| compound | space group | case | measured | theory | remark | result |
|---|---|---|---|---|---|---|
| GeSi3O8 | P312 | - | - | DFT (PBEsol) | - | volume 16 Å³ per atom |
| ordered Ta0.75Nb0.25C | Pmm2, orthorhombic | +1.5% strain applied along the [001] axis | - | DFT (PBE) | - | volume 12 Å³ per atom |
| Sn2Zn3O5 | Imm2 | - | - | hybrid DFT (HSE06) | - | theoretical band gap 2.4 eV |
| ZnMg5O6 | Cmmm, orthorhombic | - | - | optB88-vdW | - | hole mass (harmonic mean over directions) 0.856 m_e |
| Mo3TiCN3 | P3m1, trigonal | - | - | DFT (PBEsol) | without LO-TO splitting | top optical phonon 696 cm⁻¹ |
| Pb2P2O7 | P21/c, monoclinic | - | Pb2P2O7 (P-1): volume 13.86 Å³/atom (diffraction) | DFT (PBEsol) | - | volume 16 Å³ per atom |
| NiTi3Si4 | Pm, monoclinic | -1.5% (100) biaxial strain | - | DFT (PBEsol) | - | lattice constant a 4.987 Å; lattice constant b 3.815 Å; lattice constant c 5.810 Å; density 4.851 g/cm³; mean distance to the nearest neighbour 2.419 Å; shortest distance from Si to its first shell of neighbours 2.259 Å |
| hexagonal GaTe | P63/mmc, hexagonal | - | - | PBE+D3(BJ) | - | density of states within about 0.2 eV of the Fermi level 0.018 states/eV per atom |